First-principles data

1. Br1 Cd1 Hg1 S1 (Cmmm): HSE06 length of lattice vector a 9.829 Å, unit cell dimension b 17.587 Å, c lattice constant 5.370 Å
2. Cs1 In1 Te2 (C2/c): PBEsol length of lattice vector a 12.347 Å, unit cell dimension b 12.345 Å, c lattice constant 18.081 Å, β 100.59 degrees
3. Li2 O6 Te1 W1 (P21/c): r2SCAN length of lattice vector a 5.391 Å, unit cell dimension b 12.967 Å, c lattice constant 8.521 Å
4. monoclinic KClO3: PBEsol length of lattice vector a 4.645 Å, unit cell dimension b 5.601 Å, c lattice constant 7.081 Å, β 109.14 degrees; vs lab value: a = 4.657, b = 5.591, c = 7.099 Å (single crystal, single-crystal X-ray diffraction, on the paper's own axes)
5. BaHo2ZnO5 (Pnma): HSE06+D3 length of lattice vector a 12.147 Å, unit cell dimension b 5.626 Å, c lattice constant 6.959 Å; vs lab value: a = 12.348, b = 5.715, c = 7.074 Å (diffraction, on the paper's own axes)
6. 1T-VSe2 (P-3m1): r2SCAN+D4 length of lattice vector a 3.409 Å, c lattice constant 6.182 Å; vs lab value: a = 3.352 Å
7. CsGdHgSe3 (Cmcm): PBE length of lattice vector a 4.347 Å, unit cell dimension b 16.365 Å, c lattice constant 11.240 Å; vs lab value: a = 4.238, b = 15.73, c = 11.011 Å (153 K, diffraction, on the paper's own axes)
8. stannite Cu2ZnGeSe4 (I-42m): revTPSS length of lattice vector a 5.584 Å, c lattice constant 11.182 Å; vs lab value: a = 5.622, c = 11.06 Å (stannite, 300 K)
9. CaZnOS (P63mc): HSE06 length of lattice vector a 3.760 Å, c lattice constant 11.416 Å; vs lab value: a = 3.757 Å (hexagonal)
10. Ba(N3)2 (P21/m): r2SCAN0 length of lattice vector a 5.439 Å, unit cell dimension b 4.377 Å, c lattice constant 9.593 Å, β 99.21 degrees; vs lab value: a = 5.448, b = 4.399, c = 9.613 Å (single crystal, single-crystal X-ray diffraction, on the paper's own axes)
11. B5 Cd1 K3 O10 (P21/c): LAK length of lattice vector a 7.527 Å, unit cell dimension b 18.764 Å, c lattice constant 8.402 Å, β 120.58 degrees
12. CsBi3Se5 (Pnma): HSE06 length of lattice vector a 23.085 Å, unit cell dimension b 4.179 Å, c lattice constant 12.477 Å; vs lab value: a = 22.74, b = 4.171, c = 12.472 Å (293 K, diffraction, on the paper's own axes)